Computed values

Compound  Symmetry  Case  Method  Atomic volume [A^3/atom]  experiment
InAl2As3  P3m1, trigonal  -  LDA  24.1  -
NbMoO5  Amm2  at 2 GPa  CHGNet 0.3.0 (machine-learned potential)  14.0  -
CdSnTe2  P4mm  -  rev-vdW-DF2  32.0  -
TiTaC2  P2/m, monoclinic  -  r2SCAN  10.7  -
LaWAs3  R-3c, rhombohedral  -  PET-MAD-S 1.6 (machine-learned potential)  22.8  -
Ru2RhCo  Pmm2  -  PET-OMat-S (machine-learned potential)  13.1  -
Mo3Si5C8  P3m1, trigonal  +2% biaxial strain in the (10-10) plane  r2SCAN  11.6  -
Ti2VMn2Zn3  Amm2, orthorhombic  -  MACE-MPA-0 (machine-learned potential)  14.3  -
W2MoS6  Cm, monoclinic  -1.2% biaxial strain in the (001) plane  PBE+D3(BJ)  16.9  -
LaMnO3 (lanthanum manganese oxide)  Pnma, orthorhombic  -0.8% biaxial strain in the (001) plane  PBEsol  11.6  unstrained LaMnO3 (Pnma): volume = 12.24 Å³/atom (diffraction)
NaAsTe2  P4/mbm  at 1.5 GPa  PBEsol  24.5  -
KMo3S3  P6_3/m, hexagonal  -0.5% biaxial strain in the (0001) plane  PBE  22.0  -
Y3ScCu4  Im-3m, cubic  +3% biaxial strain in the (001) plane  LDA  18.9  -
HfMo2ReS8  P3m1  -3% uniaxial strain along [0001]  PBE+D3(BJ)  17.7  -
WReS3Te  P21/m  -  r2SCAN+rVV10  20.0  -
Pt2PdNiGe4  Pm  at 1.5 GPa  WC  15.5  -
TiTaRuAg  F-43m, cubic  at 2 GPa  MACE-MPA-0 (machine-learned potential)  16.4  -
NbW3CN3  Cm, monoclinic  +3% biaxial strain in the (001) plane  PBE  11.0  -
Ti2MoPtSi4  Pm, monoclinic  +3% biaxial strain in the (001) plane  r2SCAN  14.8  -
Nb3Cu  Pm-3m  -  r2SCAN  16.5  -
Li4AsF  R-3m  -  PBEsol  13.0  -
Cu (copper)  -  -  EAM (force field)  12.0  volume = 11.81 Å³/atom (diffraction)
NbWTi2O8  Cm, monoclinic  +1% biaxial strain in the (001) plane  PBEsol  12.4  -
Co4NiSi10  I4/m, tetragonal  -  PBEsol  12.5  -